DFT results

formula; symmetry; case; functional; remark; result; lab value
MnNaSi2O6 pyroxene; -; treated as non-magnetic; r2SCAN; -; volume per atom 10.1 A^3/atom; MnNaSi2O6 (C2/c): volume = 10.60 Å³/atom (diffraction)
SrHOCl; P63mc; -; HSE06; -; calculated E_gap 6.55 eV; -
CO2 phase III; -; -; DD-r2SCANH; -; calculated E_g (direct) 12.37 eV; -
Nb3VSe10; Pm; -; r2SCAN; -; electronic density of states near the Fermi level (within about 0.4 eV) 0.192 states/eV per atom; -
Zr6CN4O; C2; -3% (001) biaxial strain; PET-OMat-S (machine-learned potential); -; "energy difference ΔE with respect to the unstrained lattice 28.07 meV per atom; mean in-plane stress σ_∥ (positive = tensile) -12.71 GPa"; -
Ti2W2Cu3; P3m1; -; EAM (force field); -; volume per atom 14.8 A^3/atom; -
PbCdCu2S3Te; Cm; -; r2SCAN; without LO-TO splitting; maximum zone-center phonon frequency (no LO-TO splitting) 280 cm^-1; -
Ni2RuAgC; P4/mmm; keeping the MgRuNi2C lattice; WC; -; "electronic density of states near the Fermi level (within about 0.2 eV) 1.064 states/eV per atom; largest atomic spin magnetic moment 0.000 Bohr magnetons"; -
Ge2Te; Cmcm; keeping the Si2Te lattice; mBEEF; -; electronic density of states near the Fermi level (within about 0.2 eV) 0.118 states/eV per atom; -
HfS3; P21/m; +1% axial strain in the [010] direction; LDA; -; calculated E_gap 0.96 eV; unstrained HfS3 (monoclinic P2_1/m, P21/m): band gap = 2.45 eV (single crystal, UV-VIS absorption)
ScNi2Pt2Au; Imm2; -; PBEsol; -; volume per atom 14.7 A^3/atom; -
C6H5BrN2; P-1; -; r2SCAN+D3(BJ); -; calculated E_g (direct) 2.194 eV; -
NiHfGe; P4/nmm; -; MS-PBEl; -; calculated E_gap 0.00 eV; -
CsOsF6; R-3m; -; AM05; -; net magnetic moment μ 0.38 Bohr magnetons per atom; -
AlCdAsTe; R3m; keeping the CdAlSbTe lattice; r2SCAN; -; calculated E_g (direct) 0.337 eV; -
LiLa2RuO6; P21/c; -1% uniaxial strain along [100]; PBEsol; -; net magnetic moment μ 0.30 Bohr magnetons per atom; -
TaPdF6; C2/m; -; LDA; doubtful: it includes the strain energy of another functional's geometry; formation energy per atom -2.74 eV/atom; -
AgS2TaO7; Cmcm; -1.6% (100) biaxial strain; PET-OMat-S+D3(BJ) (machine-learned potential); -; volume per atom 13.8 A^3/atom; -
AlZnCoBa; R3m; +1.5% (11-20) biaxial strain; PBEsol; -; volume per atom 22.5 A^3/atom; -
Co2Np; R-3m; -; SCAN+rVV10; doubtful: it includes the strain energy of another functional's geometry; formation energy per atom 0.18 eV/atom; -
SnPb5S5Te; P3m1; -; HSE06; doubtful: it includes the strain energy of another functional's geometry; formation energy per atom -0.42 eV/atom; -
1T-GeS2; P-3m1; -; HSE06+D3(BJ); -; calculated E_gap 1.49 eV; GeS2 (phase not stated): band gap = 3.4 eV
W2Zr3; I4/mmm; -1.6% axial strain in the [001] direction; HSE06; -; calculated E_gap 0.00 eV; -
H4MnO2Cl2; C2/m; +1.5% axial strain in the [001] direction; r2SCAN; not the ground state; "largest atomic spin magnetic moment 4.557 Bohr magnetons; energy difference ΔE with respect to the unstrained lattice 0.199 meV per atom; uniaxial stress (tension positive) 0.543 GPa"; -
tetragonal TiBaO3; P4mm; +2.4% uniaxial deformation along [110], cell otherwise fixed; vdW-DF-C09; -; calculated E_gap 1.74 eV; TiBaO3 (P4mm): band gap = 3.3 eV (n-type)
B6NP5; Pmm2; -; HSE06; -; calculated E_gap 1.71 eV; -
MgSiAsP; P1; P1-ordered, unlike-pair fraction 58%; SCAN; -; "directionally averaged hole effective mass (harmonic mean) 0.334 m_e; energy difference ΔE with respect to the I212121 ordered configuration -0.214 meV per atom"; -
Au2Cs4AsP; Amm2; -; r2SCAN; -; volume per atom 36.2 A^3/atom; -
SbAlF6; R-3; -; r2SCAN; doubtful; directionally averaged hole effective mass (harmonic mean) 3.764 m_e; -
LuNbCo4; F-43m; -; MACE-MPA-0 (machine-learned potential); without LO-TO splitting; maximum zone-center phonon frequency (no LO-TO splitting) 284 cm^-1; -
TaCu3S3Te; R3m; -; HSE06; -; formation energy per atom -0.67 eV/atom; -
Ni7Mo; P-6m2; -; HISS; -; bulk elastic modulus 244 GPa; -